PBE+U run on Eu2SmGa11 (space group #12) finished: volume per atom = 20.7 Å³ per atom
PBEsol+D3(BJ) run on HfTiGe2 (space group P21/m) finished: heat of formation = -0.77 eV atom⁻¹
DFT (PBE) run on TaRuCo2 (space group #123) finished: density of states within about 0.2 eV of the Fermi energy = 1.063 states/eV per atom, ⟨vF⟩ = 3.127 10⁵ m/s
DFT (LDA) run on In2GaAlP4 (space group #115) finished: heat of formation = -0.35 eV atom⁻¹
DFT (PBEsol) run on Sr3ZnHF7 (space group Amm2) finished: hole eff. mass (directional harmonic avg.) = 2.309 m₀
PET-OMat-S (machine-learned potential) run on MnGaSe2Br (space group #10) (remark: not the ground state; without LO-TO splitting) finished: highest Γ-point phonon frequency = 230 cm-1
LAK run on AlInN2 (space group #123), lattice parameters set to ScInN2 values finished: theoretical lowest direct band-gap energy E_dir = 1.688 eV; vs measured: Al0.5In0.5N (alloy, wurtzite, P63mc): optical gap = 2.56 eV (film, sputtered on sapphire, degenerate n-type 10^20-10^21 cm-3, Burstein-Moss shifted)
DFT (PBEsol) run on Hf2ZrTiSi4 (space group Pmm2) finished: density of states within about 0.2 eV of the Fermi energy = 0.420 states/eV per atom
DFT (PBE) run on YSc7N8 (space group #10) (remark: doubtful: it includes the strain energy of another functional's geometry) finished: heat of formation = -1.86 eV atom⁻¹
MACE-MPA-0 (machine-learned potential) run on Sn2Se3S (space group R-3m) finished: VRH shear modulus G = 20.05 GPa, E_VRH = 50.40 GPa, elastic modulus C11 = 68.06 GPa, elastic modulus C12 = 23.49 GPa, elastic modulus C13 = 15.84 GPa, elastic modulus C33 = 65.13 GPa
DFT (PBEsol) run on eskolaite (chromic oxide), uniaxial strain ε = +1.5% along [11-20] (remark: doubtful) finished: hole eff. mass (directional harmonic avg.) = 2.517 m₀
MACE-MPA-0+D3(BJ) (machine-learned potential) run on BiTaC2 (space group #160) (remark: doubtful: it relaxed to a cell whose proportions differ from the given one's by over 8%) finished: minimum optical phonon frequency ω_min at the Γ point (imaginary modes negative) = 45.25 cm-1
PBE+D4 run on Al2AsSb (space group #156) (remark: without LO-TO splitting) finished: highest Γ-point phonon frequency = 360 cm-1
optB88-vdW run on titanium (space group #225) finished: volume per atom = 17.1 Å³ per atom; vs measured: Ti (P63/mmc): volume = 17.64 Å³/atom (diffraction)
PBE+SOC run on SrInSi2 (space group #123), under an applied pressure of 0.5 GPa finished: theoretical energy gap = 0.00 eV
DFT (PBEsol) run on La2Ni2Ga3Al (space group #38) finished: volume per atom = 19.4 Å³ per atom
PBE+D3(BJ) run on Ag4ClI3 (space group P3m1) finished: unit cell dimension a = 4.401 Å, lattice parameter c = 13.99 Å, density = 5.997 g/cm3, average nearest-neighbor distance = 2.782 Å, min. I–1NN distance = 2.817 Å, maximum distance from I to its first-shell neighbors = 2.933 Å
PET-OMAD-S (machine-learned potential) run on MgCd4Se2Te3 (space group #119), uniaxial strain ε = -0.75% along [110] finished: total energy per atom referenced to zero strain = 0.125 meV atom⁻¹, uniaxial stress (tension positive) = -0.175 GPa
vdW-DF-cx run on In4PAs2Sb (space group #39) (remark: doubtful: it includes the strain energy of another functional's geometry) finished: energy relative to the Pmm2 ordering = 4.013 meV atom⁻¹
GLLB-SC run on CdZn3S2Se2 (space group #156) finished: electron effective mass = 0.14 m₀
optB88-vdW run on Ga2AlN3 (space group #156) finished: volume per atom = 11.5 Å³ per atom
DFT (r2SCAN) run on Pb3Ti2SnO9 (space group #6), under biaxial strain of +2.25% in the (001) plane, other dimensions fixed finished: theoretical energy gap = 2.53 eV
SCAN run on AuAgCu2In2 (space group #187) (remark: doubtful: it includes the strain energy of another functional's geometry) finished: heat of formation = 0.04 eV atom⁻¹
GFN1-xTB (tight binding) run on zinc-blende InAs (space group F-43m), +1.2% biaxial strain in the (111) plane finished: minimum optical phonon frequency ω_min at the Γ point (imaginary modes negative) = 222.5 cm-1